Simulation summary

With PBE, we obtain for Rh2O3(II)-type Ga2O3 ((001) biaxial strain, ε = +2.4%) a mean electron effective mass of 0.19 electron masses. Experiment gives Ga2O3 (β, C2/m) an electron mass of 0.28 m_e (isotropic average, n-type, optical Hall effect).
With PW91, we obtain for MoTiCN in R3m (remark: doubtful: it includes the strain energy of another functional's geometry) a formation energy of -0.9 eV per atom.
Calculations on NiCuBaF7 in C2 with r2SCAN yield a net magnetic moment of 0.0 μB per atom.
With PET-OMAD-S (machine-learned potential), we obtain for Ge2Sb2Te5 in P1 (P1 configuration, 44% heteroatomic pairs) an energy relative to the Cm order of -0.149 meV/atom.
With PET-OMAD-S (machine-learned potential), we obtain for cubic SnMg2 (applied [001]–[110] shear of +3%) (remark: without LO-TO splitting) a highest zone-center phonon frequency of 214 cm⁻¹. In experiments on unstrained SnMg2 (antifluorite, Fm-3m), the highest zone-centre phonon is 221 cm⁻¹ (ceramic, 300 K, Raman spectroscopy).
With HSE06, we obtain for Ca4GeN4 in P2_1/c ((010) biaxial strain, ε = +1.5%) a computed smallest direct gap of 2.409 eV.
With r2SCAN, we obtain for NbHf2VO8 in Cmm2 (remark: doubtful) a density of states within about 0.4 eV of the Fermi level of 0.262 states/eV per atom and a spin polarisation near the Fermi level of 99.89 %.
Calculations on Zr2Hf3N5 in C2/m (ε_[100] = -1%, uniaxial) with r2SCAN yield a longest distance from N to its first shell of neighbours of 2.350 Å and a mean transverse strain of 0.299 %.
With r2SCAN, we obtain for LiBiHfTiO6 in F-43m (at 12 GPa) a volume of 12 Å³ per atom.
With PBEsol, we obtain for L12 Ag3Mg a lattice constant a of 4.079 Å, a density of 8.511 g/cm³, a mean distance to the nearest neighbour of 2.884 Å, a shortest distance from Mg to its first shell of neighbours of 2.884 Å and a longest distance from Mg to its first shell of neighbours of 2.884 Å. When Ag3Mg (Pm-3m) is measured, a = 4.109 Å (diffraction).
With PBEsol, we obtain for AgMo in Cmmm (ε_[100] = +2.4%, uniaxial) a computed band gap of 0.0 eV.
Calculations on AlNaTe2 in I4/mcm ((001) biaxial strain, ε = -0.5%) with PBE yield a hole mass (harmonic mean over directions) of 0.764 m_e, an energy relative to the unstrained cell of 0.224 meV/atom and a mean in-plane stress, positive in tension of -0.241 GPa.
With EAM (force field), we obtain for CoAgCu in Imm2 (at 3 GPa) a volume of 13 Å³ per atom.
Calculations on ReWO6 in P4/mmm (pressure: 4 GPa) with PBEsol yield a lattice constant a of 3.768 Å, a lattice constant c of 7.538 Å, a density of 7.232 g/cm³, a mean distance to the nearest neighbour of 1.877 Å, a shortest distance from W to its first shell of neighbours of 1.884 Å and a longest distance from W to its first shell of neighbours of 1.904 Å.
With PBE, we obtain for Ta3Sr2NaO10 in P4/mmm a lowest optical phonon at the zone centre (negative if imaginary) of -113.0 cm⁻¹.
Calculations on WCaBa2O6 in I4/m ((110) biaxial strain, ε = +2.4%) with WC yield a computed band gap of 2.8 eV. In experiments on unstrained WCaBa2O6 (I4/m), the optical gap is 3.6 eV (at room temperature, from the onset of optical absorption).
With PET-OMat-S (machine-learned potential), we obtain for Co2AlNi in Pmmm a shear modulus (Hill average) of 68.82 GPa, a Young's modulus (Hill average) of 181.8 GPa, a Poisson's ratio (Hill average) of 0.321, a longitudinal speed of sound in a polycrystal of 5.921 km/s, a transverse speed of sound in a polycrystal of 3.043 km/s and an elastic Debye temperature of 451.2 K.
Calculations on AgIn2Sr in P4/mmm (ε_[100] = +3%, uniaxial) with PBEsol yield a lowest optical phonon at the zone centre (negative if imaginary) of 68.97 cm⁻¹.
Calculations on PF5 in P63/mmc (+6.75% shear strain between [1-100] and [0001]) with PBEsol+D3(BJ) (remark: doubtful) yield a hole mass (harmonic mean over directions) of 7.779 m_e.
Calculations on Ta2ZnO6 in C2/m (pressure: 10 GPa) with CHGNet 0.3.0+D3(BJ) (machine-learned potential) yield a volume of 11 Å³ per atom. Experimentally, Ta2ZnO6 (Pbcn) at ambient pressure has a volume of 11.32 Å³/atom (diffraction).
With LDA, we obtain for Ti3Nb2N5 in I4/mmm a density of states within about 0.2 eV of the Fermi level of 0.427 states/eV per atom.
Calculations on Ti7ZrN4 in Cm ((001) biaxial strain, ε = -1%) with PBEsol yield a density of states within about 0.4 eV of the Fermi level of 0.512 states/eV per atom, an energy relative to the unstrained cell of 2.634 meV/atom and a mean in-plane stress, positive in tension of -3.211 GPa.
With PBEsol, we obtain for KYTi2O6 in I-42m a formation energy of -3.1 eV per atom.
With PBEsol, we obtain for CsCl-type RbBr in Pm-3m a volume of 34 Å³ per atom. In the lab, RbBr (Fm-3m) shows a volume of 40.65 Å³/atom (diffraction).